Computed values

[DFT (PBEsol)] Hf2Co4AgAu (#139): volume per atom = 13.8 Å^3/atom
[SevenNet-l3i5 (machine-learned potential)] Mg2ZnCdTe4 (Pm), +1.2% biaxial strain in the (001) plane: volume per atom = 34.2 Å^3/atom
[vdW-DF2] HfMn2Cu2Zn (#44): volume per atom = 14.5 Å^3/atom
[r2SCAN+rVV10] CaF2-type cobalt disilicide, biaxially strained by +1% in the (111) plane: volume per atom = 12.6 Å^3/atom [experiment: unstrained CoSi2 (Fm-3m): volume 12.87 Å³/atom (diffraction)]
[HISS] Mg4Mn4Si3Ge (I4mm) (remark: not the ground state; doubtful): volume per atom = 18.5 Å^3/atom
[DFT (PBEsol)] MgCd3F8 (#71): volume per atom = 14.1 Å^3/atom
[DFT-LDA] La3SnO (#221), biaxially strained by -0.8% in the (001) plane: volume per atom = 24.5 Å^3/atom
[MS1] Ga3PAs2 (I-4m2): volume per atom = 22.2 Å^3/atom
[r2SCAN meta-GGA] In4As3Sb (#115): volume per atom = 30.1 Å^3/atom
[DFT-LDA] B3P2Bi (#156): volume per atom = 14.1 Å^3/atom
[r2SCAN meta-GGA] Ti2PtSi2 (Immm): volume per atom = 14.9 Å^3/atom
[HSE06+D3] LaFClI (R3m), +1.5% biaxial strain in the (0001) plane: volume per atom = 28.9 Å^3/atom
[rev-vdW-DF2] indium(I) bromide (#63): volume per atom = 32.2 Å^3/atom [experiment: volume 32.67 Å³/atom (diffraction)]
[HSE12s+SOC] Sc4Ta4Sn3Ge (#107): volume per atom = 20.9 Å^3/atom
[SevenNet-l3i5+D3(BJ) (machine-learned potential)] ScSbO4 (#13): volume per atom = 11.8 Å^3/atom
[MACE-MPA-0 (machine-learned potential)] P3O4Br (#123): volume per atom = 13.2 Å^3/atom